[LDA+U] Na2Li2NpO5 (space group Cm), Ag_Na defect (site 1 of 2), site fraction 1/8 (remark: doubtful): calculated widest band gap in the vicinity of the Fermi level = 1.886 eV
[HSE03] Ba2SiSSe3 (space group P2_1/m), P_Se defect (site 1 of 2), P doping level: 16.7%: calculated widest band gap in the vicinity of the Fermi level = 1.822 eV, calculated energy gap between occupied and unoccupied states = 0.775 eV, net spin magnetic moment per cell = 1 μB, highest spin moment of any atom = 0.402 μB
[HSE06] kesterite Cu2ZnSnSe4 (space group I-4), Ni_Sn defect, site fraction 1/5: calculated widest band gap in the vicinity of the Fermi level = 0.333 eV, calculated energy gap between occupied and unoccupied states = 0.000 eV, net spin magnetic moment per cell = 2.002 μB, highest spin moment of any atom = 1.512 μB [lab value: undoped Cu2ZnSnSe4 (tetragonal, I-4): band gap = 1.0 eV]
[HSE06] ZnAl2O4 spinel (space group Fd-3m), Se substituting for Zn, 12.5% Se: calculated widest band gap in the vicinity of the Fermi level = 3.738 eV, calculated energy gap between occupied and unoccupied states = 3.738 eV
[rev-vdW-DF2] K2CuP (space group Cmcm): calculated widest band gap in the vicinity of the Fermi level = 1.103 eV, calculated energy gap between occupied and unoccupied states = 1.103 eV
[TASK] Ca2Sb2O7 (space group Imma), Ir substituting for Sb (site 1 of 2), 1 in 8 (remark: doubtful): calculated widest band gap in the vicinity of the Fermi level = 1.288 eV [lab value: undoped Ca2Sb2O7 (Imma): band gap = 4.02 eV]
[r²SCAN+rVV10] triclinic CuWO4 (space group P-1) (remark: not the ground state): calculated widest band gap in the vicinity of the Fermi level = 0.913 eV, calculated energy gap between occupied and unoccupied states = 0.641 eV [lab value: band gap = 2.3 eV (triclinic, wolframite-related, 300 K, optical absorption)]
[r²SCAN] PbCl2-type CaF2, Na_Ca defect, site fraction 1/8: calculated widest band gap in the vicinity of the Fermi level = 8.624 eV, calculated energy gap between occupied and unoccupied states = 0.000 eV [lab value: undoped CaF2 (fluorite, Fm-3m): band gap = 12.0 eV]
[DD-r²SCANH] KCdBiCl6 (space group P312): calculated widest band gap in the vicinity of the Fermi level = 6.686 eV, calculated energy gap between occupied and unoccupied states = 6.686 eV
[HSE06] Fr3IrF6 (space group Fm-3m), neutral Ir interstitial, 30-atom cell (remark: doubtful): calculated widest band gap in the vicinity of the Fermi level = 1.839 eV
[r²SCAN+rVV10] ordered Ta0.5Nb1.5O5 (space group P1), neutral V_O defect (site 10 of 10), calculated in a cell of 28 atoms: calculated widest band gap in the vicinity of the Fermi level = 1.681 eV, calculated energy gap between occupied and unoccupied states = 0.593 eV
[HSE06] Mg2Pb5S5Se2 (space group Cm): calculated widest band gap in the vicinity of the Fermi level = 0.618 eV, calculated energy gap between occupied and unoccupied states = 0.618 eV
[LAK] Rb3OI (space group P6_3/mmc), neutral V_Rb defect, calculated in a cell of 30 atoms: calculated widest band gap in the vicinity of the Fermi level = 1.120 eV, calculated energy gap between occupied and unoccupied states = 0.074 eV
[HSE06] Na5InS4 (space group P2_1/m), Sn_In defect, site fraction 1/4: calculated widest band gap in the vicinity of the Fermi level = 1.859 eV, calculated energy gap between occupied and unoccupied states = 0.628 eV, net spin magnetic moment per cell = 1 μB, highest spin moment of any atom = 0.208 μB
[LDA] half-Heusler TaIrGe, Pt_Ir defect, site fraction 1/8: calculated widest band gap in the vicinity of the Fermi level = 0.868 eV, calculated energy gap between occupied and unoccupied states = 0.000 eV [lab value: undoped TaIrGe (cubic half-Heusler (LiAlSi-type), F-43m): band gap = 1.64 eV (ceramic, 300 K, UV-vis diffuse reflectance)]
[HSE06] ordered Cd0.125Hg0.125Zn0.75Se (space group P-42m), Sb_Zn defect (site 1 of 3), Sb doping level: 8.33%: calculated widest band gap in the vicinity of the Fermi level = 1.140 eV, calculated energy gap between occupied and unoccupied states = 0.000 eV